compound & symmetry & system & functional & remark & result & experiment \\
\hline
Pb3P4 & P-43m & - & LDA & - & Hill-averaged Poisson ratio 0.237; longitudinal acoustic velocity (polycrystalline average) 3.111 km s⁻¹; shear sound speed (polycrystalline) 1.825 km s⁻¹; Debye temperature from elastic constants 206.6 K & - \\
Cs3F2Br & P-3m1 & -3% biaxial strain in the (10-10) plane & r²SCAN & without LO-TO splitting & top zone-centre optical mode 203 1/cm & - \\
In2GaAsSb2 & P3m1 & +1.5% biaxial strain in the (0001) plane & SG4 & - & wavenumber of the lowest-lying optical phonon at the Brillouin zone centre (negative if imaginary) 24.78 1/cm & - \\
ZrIn2Al & I-4m2 & - & SevenNet-0 (machine-learned potential) & without LO-TO splitting & top zone-centre optical mode 207 1/cm & - \\
Li2ScRhO4 & P2/m & - & M06-HF & - & calculated minimum direct band gap 11.72 eV & - \\
Ti2TaC3 & P-3m1 & - & HSE06 & - & formation enthalpy -0.98 eV atom⁻¹ & - \\
Cs2Y2S3Te & P3m1 & -3% biaxial strain in the (0001) plane & PBEsol & - & calculated minimum direct band gap 1.185 eV & - \\
GeSe2 & Pa-3 & - & MACE-MPA-0 (machine-learned potential) & - & wavenumber of the lowest-lying optical phonon at the Brillouin zone centre (negative if imaginary) 14.20 1/cm & - \\
Cu2ScAlSe4 & I-42m & +0.5% biaxial strain in the (001) plane & vdW-DF3-opt1 & - & mean atomic volume 22.6 A^3/atom & - \\
NaAgSe & Cmme & - & PBEsol & - & formation enthalpy -0.51 eV atom⁻¹ & - \\
W2Ru2CN & Imm2 & - & PBEsol & without LO-TO splitting & top zone-centre optical mode 683 1/cm & - \\
Mo2WRu3Ni6 & C2/m & -1.2% biaxial strain in the (001) plane & HSE06 & - & calculated band gap Eg 0.00 eV & - \\
Y3Al & Pm-3m & - & HSE06 & doubtful: it includes the strain energy of another functional's geometry & formation enthalpy -0.19 eV atom⁻¹ & - \\
ordered Mg0.75Cd0.25Te & P-43m & -0.5% uniaxial strain along [111] & HSE06 & - & calculated band gap Eg 2.68 eV & Mg0.75Cd0.25Te (alloy, F-43m): band gap 2.8 eV (film) \\
Sc3FeO & Pm-3m & -1% biaxial strain in the (111) plane & r²SCAN & - & mean atomic volume 16.3 A^3/atom & - \\
TiCu2Al & Fm-3m & +1% biaxial strain in the (110) plane & PET-OMAD-S (machine-learned potential) & - & mean atomic volume 13.4 A^3/atom & unstrained TiCu2Al (Fm-3m): volume 13.66 Å³/atom (diffraction) \\
ScIn3S6 & R3 & - & PBEsol & doubtful: two programs disagree under PBEsol & CBM effective mass 0.18 m₀ & - \\
Zn2Ge2P2SbAs & P1 & +2.4% biaxial strain in the (001) plane & LDA & - & mean atomic volume 22.5 A^3/atom & - \\
SrZrSeO6 & P312 & - & HSE06 & - & calculated minimum direct band gap 3.863 eV & - \\
InPO4 & I41/amd & - & r²SCAN & - & formation enthalpy -2.26 eV atom⁻¹ & - \\
CsGaSe2 & C2/c & at 0.5 GPa & MGGAC & - & calculated minimum direct band gap 3.712 eV & - \\
zincblende BP & F-43m & - & r²SCAN & - & a 4.532 Å; density ρ 2.982 g/cm^3; average nearest-neighbor distance 1.962 Å; smallest first-neighbour distance of boron 1.962 Å; distance from B to its farthest first-shell neighbor 1.962 Å & a = 4.538 Å (zincblende, 298 K), density 2.9 g/cm³ (sphalerite, low-temperature form) \\
CsPbI3 & Cmcm & - & r²SCAN & - & mean atomic volume 47.0 A^3/atom & CsPbI3 (Pnma): volume 47.46 Å³/atom (295 K, diffraction) \\
CdGeP2 chalcopyrite & - & +1% biaxial strain in the (001) plane & HSE06 & - & wavenumber of the lowest-lying optical phonon at the Brillouin zone centre (negative if imaginary) 67.31 1/cm & - \\
GaAl3N2Sb2 & P3m1 & - & PET-OMat-S (machine-learned potential) & without LO-TO splitting & top zone-centre optical mode 657 1/cm & - \\
Fe2CoGa & F-43m & - & HSE06 & - & DOS within ~0.2 eV of EF 0.438 states/eV per atom; spin polarization P close to the Fermi level -48.23 %; largest on-site spin moment 3.107 μB & - \\
InSiTe2S & C2 & at 0.5 GPa & r2SCAN+D3(BJ) & - & wavenumber of the lowest-lying optical phonon at the Brillouin zone centre (negative if imaginary) 41.02 1/cm & - \\
VRu3 & Pm-3m & - & OFR2 & - & formation enthalpy -0.08 eV atom⁻¹ & - \\
BaSr2CaSe4 & P2/m & - & PBEsol & - & mean atomic volume 30.1 A^3/atom & - \\
ordered HfSi0.5Ge0.5 & Amm2 & - & PET-OMAD-S (machine-learned potential) & - & bulk modulus 135 GPa & - \\
HfPdAgAl & F-43m & at 10 GPa & PBEsol & without LO-TO splitting & top zone-centre optical mode 259 1/cm & - \\
ScIn2AlN4 & Amm2 & - & r²SCAN & - & CBM effective mass 0.21 m₀ & - \\